As2 Fe1 Ir1 Rb1 in I4̄m2 by optB88-vdW => net spin moment 0.06 μB/atom
Au6 Nb1 Ta2 in R3̄m by r²SCAN => enthalpy of formation -0.10 eV per atom
Ba3PbSbSe2Br in Immm by r²SCAN => Pb–neighbour distance averaged over the 6 closest atoms 3.332 angstrom
Hf1 Se2 Sn1 Te2 in Pm by HSE06+D3(BJ) => calculated energy band gap 0.00 eV
CdHg2ZnTe4 in P-4m2 by LDA => VRH shear modulus G 16.49 GPa, Young's modulus (Voigt–Reuss–Hill average) 44.38 GPa, elastic constant C11 73.77 GPa, elastic constant C12 28.55 GPa, elastic constant C13 40.99 GPa, elastic constant C33 61.23 GPa
BeZn2O3 in Imm2 by r2SCAN+rVV10 => volume 9.8 A^3/atom
SrAgPO4 in I-4 by AM05 => electron band mass 0.57 m0
Cu1 Mo1 Nb1 Ti1 in F4̄3m, ε_biax = -1% in the (001) plane by HSE (remark: without LO-TO splitting) => highest Γ-point phonon frequency 242 cm⁻¹
HfO2 in Pmn21, +1.12% shear strain between [100] and [010] by evGW0@PBEsol => calculated minimum direct band gap 6.116 eV [lab value: unstrained HfO2 (monoclinic, P21/c): smallest direct gap 5.61 eV (powder, 300 K, diffuse reflectance)]
As4 Be1 Cd1 Ge2 in I4̄2m, in the BeZnGe₂As₄ lattice by r²SCAN (remark: without LO-TO splitting) => highest Γ-point phonon frequency 554 cm⁻¹
yttrium fluoroselenide in P4/nmm by SevenNet-l3i5 (machine-learned potential) => volume 18.1 A^3/atom [lab value: YSeF (Pnma): volume 21.28 Å³/atom (diffraction)]
strontium metasilicate in Pm3̄m, -2.4% uniaxial deformation along [110], cell otherwise fixed by GLLB-SC => calculated energy band gap 6.36 eV